PET-MAD-S 1.6 (machine-learned potential) predicts that SrLa2S2F4 (I4/mmm) (remark: without LO-TO splitting) has a highest Γ-point phonon frequency of 373 cm-1. HSE06 predicts that LiThNS (R-3m) (on the lattice of LiThNSe) has a theoretical minimum direct energy gap of 2.950 eV. LDA predicts that RbLiGa2S4 (I-4) (+3% biaxial strain in (100), no Poisson relaxation) has a theoretical E_gap of 2.1 eV. r2SCAN+rVV10 predicts that molybdenum ditelluride (P-6m2) has a formation energy of -0.3 eV per atom. Experimentally, MoTe2 (P21/m) has a formation enthalpy of -84 kJ/mol (powder, 298.15 K, quoted from O'Hare and Hope). PBEsol gives Rb2PbCd2S4 (C2/m) a me* of 0.52 m₀. PBEsol predicts that MgZnHgO3 (P2/m) has an average volume per atom of 12 A^3/atom. r2SCAN predicts that HgSn2ZnTe4 (C2/m) has an average volume per atom of 29 A^3/atom. PBEsol gives InGa5P4As2 (P1) a lowest q = 0 optical phonon frequency ν_opt (minus sign if imaginary) of 63.42 cm-1. r2SCAN gives CdZn3Te4 (P-4m2) (+1.6% biaxial strain in (001), no Poisson relaxation) a theoretical minimum direct energy gap of 1.419 eV. LDA predicts that Sb4O7 (P-1) has a harmonic average of the effective mass of holes over crystal directions of 1.533 m₀. r2SCAN gives Zn3Ga2Se6 (R3) an average volume per atom of 24 A^3/atom. r2SCAN predicts that CsAuMgTe2 (Cmme) (-3% equibiaxial strain in (010)) has a theoretical minimum direct energy gap of 2.556 eV. vdW-DF-C09 predicts that Ti3Si5 (P-62m) has a theoretical E_gap of 0.0 eV. PBEsol gives V2O (P-3m1) a theoretical E_gap of 0.0 eV. r2SCAN gives Ba2HfZrO6 (Fm-3m) (remark: without LO-TO splitting) a highest Γ-point phonon frequency of 814 cm-1. r2SCAN+rVV10+SOC gives MgIn3 (Fmmm) an electronic density of states near the Fermi level (within about 0.4 eV) of 0.378 states/eV per atom. PET-OMat-S (machine-learned potential) gives Nb2TaMo2 (I4/mmm) (remark: without LO-TO splitting) a highest Γ-point phonon frequency of 233 cm-1. rVV10 predicts that ScInSb2S6 (R3m) (remark: without LO-TO splitting) has a highest Γ-point phonon frequency of 310 cm-1. HSE06 gives Y2TeS (R-3m) (remark: without LO-TO splitting) a highest Γ-point phonon frequency of 315 cm-1. r2SCAN+SOC gives Nb6PtGa (Pm-3) an electronic density of states near the Fermi level (within about 0.2 eV) of 1.359 states/eV per atom. PBEsol predicts that Nb3Mo3Pt2 (R32) has a C33 of 345.6 GPa, a C44 of 127.7 GPa, a polycrystalline Poisson's ratio ν (Hill average) of 0.326, a longitudinal sound speed in the polycrystalline material of 5.574 km/s, a transverse wave speed cT in a polycrystalline solid of 2.833 km/s and a ΘD (elastic) of 374.7 K. PBEsol predicts that InAl2SbAs2 (Cm) has a harmonic average of the effective mass of holes over crystal directions of 0.138 m₀, a G_Hill of 31.32 GPa, an aggregate Young's modulus Y (VRH) of 80.02 GPa, a polycrystalline Poisson's ratio ν (Hill average) of 0.278 and a Vickers hardness predicted by an empirical model of 4.729 GPa. PET-OMAD-S (machine-learned potential) predicts that CuNb2Sb3 (P-4m2) (remark: without LO-TO splitting) has a highest Γ-point phonon frequency of 228 cm-1. PBEsol gives RbSnInBr5Cl (P1) (remark: doubtful) a harmonic average of the effective mass of holes over crystal directions of 4.635 m₀.